First-principles data

With HSE06, we obtain for VLa2CaO6 (R-3, no. 148) a density of 5.831 g/cm^3, a mean NN distance of 2.054 Å, a unit-cell parameter a of 5.828 Å, a unit cell dimension c of 13.50 Å and an average of the 6 shortest interatomic distances from the Ca site of 2.272 Å. With r2SCAN, we obtain for ordered Ge0.8Sn0.1Si0.1 (Cm, no. 8) an atomic volume of 23.6 A^3/atom. With TASK, we obtain for LaSeF (P-6m2, no. 187) a hole effective mass (harmonic mean over directions) of 0.634 m_0. Calculations on CuPt2Y (P4/mmm, no. 123) with r2SCAN yield a density of 13.50 g/cm^3, a mean NN distance of 2.844 Å, a unit-cell parameter a of 4.134 Å, a unit cell dimension c of 3.906 Å and an average of the 12 shortest interatomic distances from the Cu site of 2.870 Å. Measurements on unstrained ZrS3 (monoclinic ZrS3 type, P21/m) find a highest zone-centre phonon of 527 cm⁻¹ (Raman spectroscopy). With GFN1-xTB (tight binding), we obtain for ZrS3 (P21/m, no. 11) ([010] axis strained uniaxially by -1.5%) (remark: doubtful: it relaxed to a cell whose proportions differ from the given one's by over 8%; without LO-TO splitting) a highest-frequency Γ mode without LO–TO splitting of 481 cm^-1. Calculations on Sn2InFe3 (P6/mmm, no. 191) with PBEsol (remark: not the ground state) yield a polycrystalline shear wave velocity of 2.830 km/s and a θD^el of 363.3 K. With optB88-vdW, we obtain for In2Zn2MgO6 (R3m, no. 160) a formation energy per atom of -2.00 eV atom⁻¹. Calculations on Co3Ga2Ge (Cmmm) with PET-OMat-S (machine-learned potential) yield a formation energy per atom of -0.20 eV atom⁻¹. Calculations on Ag3Ti2Hf (P4/mmm, no. 123) with PET-OMat-S (machine-learned potential) yield an elastic stiffness c44 of 65.73 GPa, a Poisson's ratio from the Hill-averaged bulk and shear moduli of 0.346, an isotropic aggregate VP of 4.062 km/s, a polycrystalline shear wave velocity of 1.970 km/s and a θD^el of 251.2 K. Calculations on NbNiSn (F-43m) (at 4.5 GPa) with HSE06 yield a theoretical bandgap of 0.00 eV. With N12, we obtain for Hg6Se4TeS (Cm, no. 8) an energy relative to the composition-weighted average of Hg3Se2Te and Hg3Se2S in their P3m1 forms of 0.844 meV/atom. With HSE06, we obtain for NiRhW6 (Pm-3, no. 200) a theoretical bandgap of 0.00 eV.